Calculated properties

compound	space group	case	measured	theory	remark	result
Co3NiSn2	P-3	-	-	r²SCAN	the magnetic order is undecided	largest atomic magnetic moment 1.96 μ_B; μ_0M_s 0.69 T; magnitude of the spin polarization at the Fermi level 37 %; E(lowest non-FM order) − E(FM) 0.0 meV per magnetic atom
HfSi3	Cmcm, No. 63	-	-	r²SCAN	-	density 6.76 g/cm^3; energy relative to competing phases 117 meV atom⁻¹; E_coh 5.40 eV atom⁻¹; DOS(E_F) 0.23 per eV per atom
V3Cu4	I4/mmm	-	-	r²SCAN	-	enthalpy of formation 0.0 eV atom⁻¹
CoS2	P-3m1, No. 164	-	CoS2 (Pa-3): volume 14.16 Å³/atom (295 K, diffraction)	r²SCAN+rVV10	-	average volume per atom 15 Å³ per atom
CeNi2	Fd-3m, No. 227	-	volume 15.71 Å³/atom (diffraction)	r²SCAN	-	average volume per atom 15 Å³ per atom
CuIn4O3(OH)9	P1	-	-	r²SCAN+rVV10	-	G-modulus 48 GPa; elastic modulus 126 GPa
Cs10Pt3Ge4	I-42m	-	-	r²SCAN	-	average volume per atom 42 Å³ per atom
Mg3BiAs2P	P3m1	-	-	r²SCAN+rVV10	-	average volume per atom 25 Å³ per atom
Mg17Ni8Al8SiO17	P4/mmm	double counting: following, bands: pbesol, kelvin: 600	-	PBEsol+DMFT at 600 K, paramagnetic	-	E_g (DMFT, paramagnetic) 0.0 eV; DMFT quasiparticle mass enhancement m*/m_b 1.05; linear specific-heat coefficient γ (DMFT, per f.u.) 12.3 mJ/(mol K²); largest persistent on-site moment along one axis in the paramagnetic DMFT solution 0.01 μ_B; largest equal-time local moment along one axis in DMFT 0.84 μ_B
MnZn2	Fd-3m, No. 227	-	-	r²SCAN	-	density 7.14 g/cm^3; energy relative to competing phases 7 meV atom⁻¹; E_coh 2.16 eV atom⁻¹; DOS(E_F) 0.25 per eV per atom
PbF4	I4/mmm, No. 139	-	-	r²SCAN	-	net spin moment 0.0 Bohr magnetons per atom
VGaSi2	C2, No. 5	-	-	r²SCAN	the magnetic order is undecided	largest atomic magnetic moment 0.20 μ_B; μ_0M_s 0.03 T; magnitude of the spin polarization at the Fermi level 12 %; E(lowest non-FM order) − E(FM) 1 meV per magnetic atom